PBEsol predicts that YAlGeO5 [Pbam, no. 55] ((010) in-plane biaxial strain of +4.5%, no out-of-plane cell relaxation) has a calculated direct band gap of 3.456 eV. TPSSh gives Mg5ZnSe3Te3 [P3m1, no. 156] ((11-20) biaxial strain, ε = +1.5%) a calculated direct band gap of 2.327 eV. evGW0@r2SCAN predicts that SrGa2P2 [P63/mmc, no. 194] has a calculated direct band gap of 1.361 eV. LDA gives In3GaSe3S [R3m, no. 160] (+1.2% [11-20]/[0001] shear strain) a calculated direct band gap of 0.337 eV. B3LYP predicts that Al6N2P3As [P3m1] has a calculated direct band gap of 0.690 eV. M11 gives InAlPAs [P3m1, no. 156] (uniaxial [1-100] strain of -1.5%) a calculated direct band gap of 5.687 eV. HSE06+D3 predicts that C8H6S2 [P21/c, no. 14] (uniaxial [001] strain of +1.5%) has a calculated direct band gap of 3.590 eV, a direction-averaged hole mass m_h (harmonic mean) of 4.848 mₑ, a strain energy of 0.027 meV/atom and a uniaxial normal stress (compression negative) of 0.004 GPa. HSE06 gives Sr4CdS5 [I4/m, no. 87] a calculated direct band gap of 3.170 eV. GW (G0W0 from r2SCAN) predicts that Ba4Sr3MgGe4 [Pm, no. 6] (in the Ba4Sr3MgSi4 lattice) has a calculated direct band gap of 0.453 eV. PBEsol predicts that Cd2STe [Pmc21, no. 26] has a calculated direct band gap of 0.579 eV. HSE06 gives Li3NbS2Se2 [Cmm2, no. 35] ((100) biaxial strain, ε = -0.8%) a calculated direct band gap of 3.758 eV. When unstrained SiC (cubic, F-43m) is measured, the smallest direct gap is 6.0 eV (300 K). HSE06 predicts that 21H-silicon carbide ((0001) in-plane biaxial strain of +3%, no out-of-plane cell relaxation) has a calculated direct band gap of 3.644 eV. HSE06 predicts that sodium hexafluorotantalate [P42/mcm, no. 132] (+4.5% [001]/[110] shear strain) has a calculated direct band gap of 8.477 eV, a direction-averaged hole mass m_h (harmonic mean) of 4.925 mₑ, a strain energy of -0.104 meV/atom and a shearing stress (τ) of -0.005 GPa. HSE06 predicts that CsAuS2 [Cmcm, no. 63] has a calculated direct band gap of 2.518 eV and a direction-averaged hole mass m_h (harmonic mean) of 1.107 mₑ. r2SCAN gives Sr2SH2 [P-3m1, no. 164] (+6.75% [1-100]/[0001] shear strain) a calculated direct band gap of 3.326 eV. In experiments on BaSi2 (Pnma), the smallest direct gap is 1.39 eV (film, 500 nm, 295 K, direct absorption edge from photocurrent spectrum). PBEsol predicts that orthorhombic barium disilicide ((100) biaxial strain, ε = +3.6%) has a calculated direct band gap of 0.699 eV. r2SCAN0 gives Ba2HgAs2 [Cmc21, no. 36] a calculated direct band gap of 1.309 eV. HSE06+D3 predicts that vanadyl arsenate [P4/nmm, no. 129] (in the VPO5 lattice) has a calculated direct band gap of 4.035 eV and an optical transition energy (median) of 9.105 eV. evGW@r2SCAN gives In3Al3As4P2 [Cm, no. 8] (under 2 GPa pressure) a calculated direct band gap of 1.978 eV. In the lab, Ta2O5 (Amm2) shows a band gap of 4.0 eV (powder, diffuse reflectance). HSE06@PBE predicts that Ta2O5 [I4/mmm] has a calculated direct band gap of 3.460 eV. Experiment gives unstrained Cu2ZnSiS4 (wurtz-stannite, Pmn21) a smallest direct gap of 3.48 eV (single crystal, E parallel to c, extrapolated to 0 K, piezoreflectance). LDA gives stannite copper zinc silicon sulfide [I-42m, no. 121] ((110) biaxial strain, ε = -0.8%) a calculated direct band gap of 1.174 eV. HSE06+D3(BJ) predicts that C4H5BrN2O [P-1, no. 2] (under 1 GPa pressure) has a calculated direct band gap of 5.044 eV and a direction-averaged hole mass m_h (harmonic mean) of 2.586 mₑ. HISS gives ZnAl2SnN4 [Pm, no. 6] a calculated direct band gap of 3.110 eV and a direction-averaged hole mass m_h (harmonic mean) of 0.739 mₑ. PBE0-1/3 gives BaScAgTe3 [Cmcm, no. 63] a calculated direct band gap of 2.395 eV. HLE16 predicts that Ca3BiClBr2 [P4/mmm, no. 123] has a calculated direct band gap of 2.034 eV. LAK predicts that K3Mg2F7 [I4/mmm, no. 139] ((001) biaxial strain, ε = -1%) has a calculated direct band gap of 7.735 eV. HSE06 gives ScLu5N6 [C2/m, no. 12] a calculated direct band gap of 1.522 eV and a direction-averaged hole mass m_h (harmonic mean) of 0.321 mₑ. PBEsol gives Mg2PbHg4Se7 [R3m, no. 160] (under 2 GPa pressure) (remark: doubtful: the gap is so narrow that the bands may be crossed or inverted) a calculated direct band gap of 0.127 eV. HSE06 predicts that InAl3P3As [P3m1, no. 156] has a calculated direct band gap of 2.430 eV, a shear modulus (VRH average) of 44.02 GPa, an aggregate Young's modulus Y (VRH) of 111.8 GPa, an elastic stiffness coefficient c11 of 144.5 GPa, an elastic stiffness coefficient c12 of 55.02 GPa and an elastic stiffness coefficient c13 of 40.57 GPa. LDA gives WMo3S7Te [P3m1, no. 156] a calculated direct band gap of 1.101 eV. TASK gives silyl fluoride [P21/c, no. 14] a calculated direct band gap of 8.762 eV. rev-vdW-DF2 gives Zn2Al2S2Se3 [P-3m1] a calculated direct band gap of 0.783 eV.